β-ZnP2 [P21/c], Be substituting for P (site 1 of 4), 1 in 32
functional: HSE06 hybrid DFT
calculated widest gap near the Fermi level: 1.443 eV
calculated gap between filled and empty levels: 0.000 eV
experiment: undoped ZnP2 (beta, monoclinic, P21/c): band gap = 1.6 eV (exciton optical spectroscopy)

chalcopyrite-type ZnSnP2
functional: r2SCAN+D3(BJ)
calculated widest gap near the Fermi level: 1.335 eV
calculated gap between filled and empty levels: 1.335 eV
experiment: band gap = 1.66 eV

yttrium silver tungsten oxide (YAgW2O8) [C2/m, No. 12], neutral vacant W site (6-fold site), 24-atom supercell
functional: DFT (PBEsol)
remark: doubtful
calculated widest gap near the Fermi level: 1.570 eV

tetragonal scheelite BiVO4, Ni at the vanadium position, 1 out of 4
functional: HSE06 hybrid DFT
remark: doubtful: the cells may differ in a second way, such as a distortion that only some of them made, so their differences needn't come from the stated change
calculated widest gap near the Fermi level: 0.738 eV
calculated gap between filled and empty levels: 0.000 eV

zirconium titanium tin sulfide (ZrTiSnS6), two-dimensional (2D) nanosheet
functional: DFT-LDA
calculated widest gap near the Fermi level: 0.378 eV
calculated gap between filled and empty levels: 0.378 eV

ordered Cd0.5Hg0.5S0.25Se0.75 [P3m1, No. 156], neutral vacant S site, 32-atom supercell
functional: HSE06 hybrid DFT
calculated widest gap near the Fermi level: 1.309 eV
calculated gap between filled and empty levels: 1.309 eV

Zr2TiSiO8 [Cmm2, No. 35]
functional: AK13
calculated widest gap near the Fermi level: 2.699 eV
calculated gap between filled and empty levels: 2.699 eV

Al3BP3As [Pmm2], Si substituting for P (next to 2 Al and 2 B), 1 in 12
functional: HSE06 hybrid DFT
calculated widest gap near the Fermi level: 0.558 eV
calculated gap between filled and empty levels: 0.558 eV
net spin moment of the cell: 1 μB
largest spin moment on one atom: 0.189 μB

Al2O3 [Pbcn]
functional: mBEEF
calculated widest gap near the Fermi level: 6.748 eV
calculated gap between filled and empty levels: 6.748 eV
experiment: Al2O3 (phase not stated): band gap = 8.8 eV

ordered AlP0.25As0.75 [R3m, No. 160], neutral P antisite on the As site (site 1 of 3), 32-atom supercell
functional: HSE06@PBE
calculated widest gap near the Fermi level: 2.041 eV
calculated gap between filled and empty levels: 2.041 eV

yttrium scandium aluminum nitride (YSc3Al4N8) [Cm, No. 8], P at the N position (site 5 of 8), 12.5% P doping
functional: r2SCAN+D3(BJ)-ATM
calculated widest gap near the Fermi level: 1.686 eV
calculated gap between filled and empty levels: 1.686 eV

CdI2-type SiS2 [P-3m1]
functional: TASK
calculated widest gap near the Fermi level: 2.357 eV
calculated gap between filled and empty levels: 2.357 eV